First-principles data

Task: estimate the GGA-PBEsol result for orthorhombic AgCuCd intermetallic [Imma].
Answer: density of states within about 0.2 eV of the Fermi energy 0.345 states/eV per atom

Task: estimate the revTPSS result for HfMoC2 [P4/mmm].
Answer: density of states within about 0.2 eV of the Fermi energy 0.392 states/eV per atom and Fermi velocity averaged over the Fermi surface 6.748 10⁵ m/s

Task: estimate the GGA-PBEsol result for rhombohedral Nb3N2 (niobium nitride) [R-3m].
Answer: density of states within about 0.2 eV of the Fermi energy 0.447 states/eV per atom

Task: estimate the r²SCAN result for cubic Ge5As3 [Pm-3m] (remark: doubtful).
Answer: density of states within about 0.2 eV of the Fermi energy 0.517 states/eV per atom

Task: estimate the LDA result for TiCoNi2Al2 [Amm2] (-0.8% uniaxial strain along [010]).
Answer: density of states within about 0.2 eV of the Fermi energy 0.607 states/eV per atom

Q: What does r2SCAN+rVV10 give for orthorhombic VWN2 (vanadium tungsten nitride) [Imm2] (+1.6% uniaxial strain along [001])?
A: The density of states within about 0.2 eV of the Fermi energy is 0.528 states/eV per atom and the Fermi velocity averaged over the Fermi surface is 3.808 10⁵ m/s.

Q: What does GGA-PBEsol give for cubic Ta6NiZn intermetallic [Pm-3]?
A: The density of states within about 0.2 eV of the Fermi energy is 1.385 states/eV per atom.

Q: What does PBE+D4 give for rhombohedral AuAlSSe [R3m]?
A: The density of states within about 0.2 eV of the Fermi energy is 0.129 states/eV per atom.

Task: estimate the LDA result for trigonal TaTiN (tantalum titanium nitride) [P31m].
Answer: density of states within about 0.2 eV of the Fermi energy 0.436 states/eV per atom

Task: estimate the r2SCAN+rVV10 result for orthorhombic Zr2TaNbN4 (zirconium tantalum niobium nitride) [Pmm2] (+1% biaxial strain in the (001) plane).
Answer: density of states within about 0.2 eV of the Fermi energy 0.313 states/eV per atom

Q: What does TPSS give for PtNiAl3 [P3m1] (at 4 GPa)?
A: The density of states within about 0.2 eV of the Fermi energy is 0.211 states/eV per atom.

Q: What does GGA-PBEsol give for orthorhombic Ni2GaSb (nickel gallium antimonide) [Pmn21] (+2.4% uniaxial strain along [001])?
A: The density of states within about 0.2 eV of the Fermi energy is 0.339 states/eV per atom, the strain energy per atom is 1.976 meV per atom and the uniaxial stress (+ tensile, − compressive) is 1.691 GPa.

Q: What does GGA-PBE give for TiNi [P4/nmm] (at 7.5 GPa)?
A: The density of states within about 0.2 eV of the Fermi energy is 1.107 states/eV per atom and the Fermi velocity averaged over the Fermi surface is 2.389 10⁵ m/s.

Q: What does revPBE give for PtCoGeSi [Pmc21] (-3% uniaxial strain along [100])?
A: The density of states within about 0.2 eV of the Fermi energy is 0.306 states/eV per atom.

Task: estimate the LAK result for monoclinic Ta3VB4 (tantalum vanadium boride) [Pm].
Answer: density of states within about 0.2 eV of the Fermi energy 0.213 states/eV per atom

Task: estimate the WC result for orthorhombic In2GaNAs2 [Imm2].
Answer: density of states within about 0.2 eV of the Fermi energy 0.111 states/eV per atom

Task: estimate the r2SCAN+D3(BJ) result for monoclinic elemental selenium [C2/m] (remark: doubtful).
Answer: density of states within about 0.2 eV of the Fermi energy 0.101 states/eV per atom

Task: estimate the GGA-PBE result for fcc copper.
Answer: density of states within about 0.2 eV of the Fermi energy 0.306 states/eV per atom and Fermi velocity averaged over the Fermi surface 10.86 10⁵ m/s

Q: What does GGA-PBE give for Mo4Nb2N3 [C2/m]?
A: The density of states within about 0.2 eV of the Fermi energy is 0.629 states/eV per atom.

Q: What does GGA-PBEsol give for orthorhombic NbMoRuCo intermetallic [Pmmm] (-1% biaxial strain in the (100) plane)?
A: The density of states within about 0.2 eV of the Fermi energy is 1.099 states/eV per atom, the Fermi velocity averaged over the Fermi surface is 4.459 10⁵ m/s, the strain energy per atom is 2.357 meV per atom and the half-trace of the in-plane stress tensor (compression negative) is -2.668 GPa.

Task: estimate the BLYP result for rock salt zirconium(III) nitride [Fm-3m].
Answer: density of states within about 0.2 eV of the Fermi energy 0.357 states/eV per atom, Fermi velocity averaged over the Fermi surface 9.655 10⁵ m/s, VRH shear modulus G 135.2 GPa, Hill Young's modulus E_H 339.1 GPa, C11 468.2 GPa and C12 111.1 GPa
As measured, it has a shear modulus of 160 GPa, a Young's modulus of 510 GPa (fcc), a C11 of 471 GPa (295 K, neutron scattering) and a C12 of 88 GPa (295 K, neutron scattering).

Q: What does GGA-PBE give for hexagonal gallium bismide [P63/mmc]?
A: The density of states within about 0.2 eV of the Fermi energy is 0.563 states/eV per atom and the relative energy E_rel vs. the CsCl-type polymorph is -0.56 meV per atom.

Task: estimate the GGA-PBEsol result for monoclinic Ta3W4Ag intermetallic [Pm] (+1% uniaxial strain along [010], other dimensions held).
Answer: density of states within about 0.2 eV of the Fermi energy 0.713 states/eV per atom

Q: What does LDA give for tetragonal MgIn3 intermetallic [P4/mmm] (started as P4/mmm)?
A: The density of states within about 0.2 eV of the Fermi energy is 0.416 states/eV per atom, the VRH shear modulus G is 11.61 GPa, the Hill Young's modulus E_H is 32.12 GPa, the C11 is 67.68 GPa, the C12 is 33.66 GPa and the C13 is 36.59 GPa.